First-principles data

We ran r2SCAN meta-GGA on a neutral palladium vacancy (V<sub>Pd</sub>) in pyrite-type PdSe<sub>2</sub> (supercell size: 24 atoms) and found that its mean outward displacement of first-shell atoms from the defect site is 0.047 Å and its greatest distance moved by any host atom is 0.066 Å.
When ordered Al<sub>0.4</sub>Ga<sub>0.6</sub>P(100) surface (space group I-4m2) (t<sub>film</sub> = 3.9 Å) is calculated with DFT-LDA, the electron affinity χ is 3.99 eV.
When undoped CdBr2 (R-3m) is measured, the band gap is 4.5 eV. When a neutral Br interstitial in CdCl2-type CdBr2 (space group R-3m) (36-atom cell) is calculated with HSE06 hybrid DFT (remark: doubtful), the calculated largest gap near E<sub>F</sub> is 1.587 eV.
We ran DFT (PBE) on AgInS<sub>2</sub>(11-20) surface (space group R-3m) (t<sub>film</sub> = 3.8 Å) and found that its electron affinity χ is 3.70 eV.
We ran PBE+D3 on a neutral tin vacancy (V<sub>Sn</sub>) in SnO<sub>2</sub> (space group Pbca) (supercell size: 48 atoms) and found that its total spin magnetic moment of the cell is 4 μB and its largest single-site spin moment (m<sub>max</sub>) is 0.665 μB.
When substitutional chlorine on the oxygen site (Cl<sub>O</sub>) (next to 2 Ta) in ordered KTa<sub>0.5</sub>Nb<sub>0.5</sub>O<sub>3</sub> (space group P4/mmm) (site fraction 1/18) is calculated with DFT (PBEsol), the cell parameter along the c axis is 7.957 Å, the mean dopant–neighbour distance over the 2 closest atoms is 2.418 Å and the per-atom volume change ΔV/V<sub>0</sub> is 3.959 %.
When HfZr<sub>2</sub>CN<sub>2</sub> (space group P-3m1) is calculated with DFT (PBE), the average DOS within approximately ±0.2 eV of the Fermi level is 0.277 states/eV per atom.
When GeSb<sub>2</sub>Te<sub>4</sub>(10-11) surface (space group R-3m) (t<sub>film</sub> = 11.0 Å) is calculated with DFT (PBEsol), the electron work function is 4.40 eV.
When a neutral silicon vacancy (V<sub>Si</sub>) (site 1 of 2) in ordered Hf<sub>0.5</sub>Zr<sub>0.5</sub>SiO<sub>4</sub> (space group I-4m2) (supercell size: 36 atoms) is calculated with DFT (PBEsol), the mean outward displacement of first-shell atoms from the defect site is 0.045 Å and the greatest distance moved by any host atom is 0.086 Å.
When Hf<sub>3</sub>NiSi<sub>4</sub> (space group Pm) is calculated with PET-OMat-S (machine-learned potential), the Hill shear modulus is 47.69 GPa, the VRH-averaged elastic modulus E is 125.6 GPa, the highest Gamma-point phonon wavenumber of the calculated cell is 419.4 cm-1, the Hill-averaged Poisson ratio is 0.317, the aggregate compressional wave velocity V<sub>P</sub> is 4.442 km s⁻¹ and the transverse sound velocity v<sub>t</sub> of the polycrystalline aggregate is 2.300 km s⁻¹.
We ran r2SCAN meta-GGA on a slab cut parallel to the (110) plane of AlSb (about 9 Å thick, with arsenic in place of the outermost antimony) and found that its electron affinity χ is 4.17 eV.
Measurements on ZnGeN2 (Pna21) find a volume of 11.40 Å³/atom (diffraction). When orthorhombic ZnGeN<sub>2</sub> (space group Pna2<sub>1</sub>) is calculated with PET-MAD-S 1.6 (machine-learned potential), the cell volume per atom is 11.3 Å³ per atom.
When a neutral S-on-Mo antisite (site 2 of 2) in WMo3S6Se2 (space group P-6m2) (36-atom cell) is calculated with PBE+D3(BJ), the total spin magnetic moment of the cell is 0.082 μB and the largest single-site spin moment (m<sub>max</sub>) is 0.031 μB.
We ran DFT (PBEsol) on FeIr<sub>3</sub> (space group Pm-3m) (remark: doubtful) and found that its average DOS within approximately ±0.4 eV of the Fermi level is 1.124 states/eV per atom.
When the (100) surface of BiF3 (space group Pnma) (9.8 Å film) is calculated with DFT (PBE), the valence band maximum below the vacuum level is 7.68 eV.
We ran Stillinger-Weber (force field) on ordered Cd<sub>0.5</sub>Zn<sub>0.5</sub>Te (space group P-4m2) and found that its cell volume per atom is 31.1 Å³ per atom.